Simulation summary

CoC4N2H4Br2 (Cmmm) by rVV10 (remark: without LO-TO splitting) → highest zone-center phonon 3188 cm⁻¹
Zn2Hg2CdS5 (R3m), at a pressure of 8 GPa by M06 → theoretical band gap 2.26 eV
AlCuPd2 (Fm-3m) by TPSS → density of states within about 0.2 eV of the Fermi level 0.421 states/eV per atom, mean Fermi velocity 7.268 10⁵ m/s
Ti4RuAu (P4/mmm), +1.2% uniaxial strain along [001] by MS-PBEl → reflectance at 589 nm 59.35 %, refractive index at 589 nm 3.778, extinction coefficient at 589 nm 3.788, refractive index at 193 nm 1.154, extinction coefficient at 193 nm 2.402
Rh3Au5 (I-4m2) by PET-OMat-S (machine-learned potential) → lowest optical phonon at the zone centre (negative if imaginary) 61.47 cm⁻¹
USSe (Pnma) by PBEsol+SOC → density of states within about 0.4 eV of the Fermi level 1.667 states/eV per atom, largest spin moment on one atom 1.570 μB, largest orbital moment on one atom, in size 2.369 μB
Co4LiIn3 (P4/mmm) by DFT-r2SCAN → bulk modulus 108 GPa
AlGa3In4As8 (P-4m2), [110] axis strained uniaxially by +1.5% by MACE-MPA-0 (machine-learned potential) → volume 26.8 Å³ per atom
MoNbSi2C4 (P3m1), P3m1 ordering, 10% unlike pairs by DFT-PBEsol → volume 11.8 Å³ per atom
SnCd2La5 (I4/mcm) by DFT-r2SCAN → formation energy -0.45 eV per atom
Mg3Zn3S5Se (P1), +2.4% uniaxial strain along [100], other dimensions held by DFT-HSE06 → theoretical smallest direct gap 3.554 eV, energy relative to the unstrained cell 3.615 meV/atom, uniaxial stress, positive in tension 2.351 GPa
YbFCl (P4/nmm), at a pressure of 12 GPa by DFT-HSE06 (remark: doubtful: two programs disagree under PBEsol) → lattice constant a 3.648 Å, lattice constant c 6.361 Å, density 8.927 g/cm³, mean distance to the nearest neighbour 2.405 Å, shortest distance from F to its first shell of neighbours 2.221 Å, longest distance from F to its first shell of neighbours 2.221 Å; vs expt.: YbFCl (PbFCl type (matlockite), P4/nmm) at ambient pressure: a = 3.94, c = 6.825 Å
Ir5MnV4 (P4/mmm) by DFT-PBEsol → volume 13.3 Å³ per atom
C28H30O2S2 (P-1) by DFT (LDA) → electron effective mass 2.38 electron masses
Sn3TaSe6Te2 (P-6m2) by rev-vdW-DF2 → density 6.902 g/cm³, mean distance to the nearest neighbour 2.815 Å, lattice constant a 3.812 Å, lattice constant c 24.21 Å, mean distance from the Sn site to its 6 nearest neighbours 2.815 Å
ordered InAs0.5Sb0.5 (Pmc2_1) by DFT-r2SCAN → lattice constant a 4.465 Å, lattice constant b 7.743 Å, lattice constant c 7.354 Å, density 5.568 g/cm³, mean distance to the nearest neighbour 2.698 Å
Ti5Ni6Cu (Immm) by MACE-MPA-0 (machine-learned potential) → shear modulus (Hill average) 29.11 GPa, Young's modulus (Hill average) 81.69 GPa, Poisson's ratio (Hill average) 0.403, longitudinal speed of sound in a polycrystal 5.128 km/s, transverse speed of sound in a polycrystal 2.067 km/s, elastic Debye temperature 294.1 K
SnZrSi2O8 (I-4), -3% (001) biaxial strain by HSE06+BSE → binding energy of the lowest direct exciton 0.619 eV, energy of the lowest bright exciton 4.513 eV, onset of strong absorption (10 per μm) 4.423 eV, reflectance at 589 nm 11.51 %, refractive index at 589 nm 2.027
Ru2PtAl3 (Cmmm) by OFR2 (remark: doubtful: it includes the strain energy of another functional's geometry) → formation energy -0.87 eV per atom
MnGeSe4 (P2/m), FM spin arrangement by rev-vdW-DF2 → magnetic moment 0.44 μB per atom
C18H8B2N4O4 (P-1), at a pressure of 2 GPa by r2SCAN+D3(BJ) → lattice constant a 5.516 Å, lattice constant b 5.745 Å, lattice constant c 12.18 Å, density 1.710 g/cm³, mean distance to the nearest neighbour 1.193 Å, shortest distance from H to its first shell of neighbours 1.076 Å; vs expt.: C18H8B2N4O4 (P-1): a = 5.962, b = 6.024, c = 12.686 Å (single crystal, 173 K, single-crystal X-ray diffraction, on the paper's own axes)
CoOs4Hf5 (P4/mmm) by MACE-MPA-0 (machine-learned potential) → lowest optical phonon at the zone centre (negative if imaginary) 43.72 cm⁻¹
C6H6IP (P2_1/m), at a pressure of 1 GPa by HLE16 → hole mass (harmonic mean over directions) 3.377 m_e
Mg2CuScSe4 (I-4), at 6 GPa by DFT-HSE06 → theoretical smallest direct gap 3.348 eV, hole mass (harmonic mean over directions) 1.465 m_e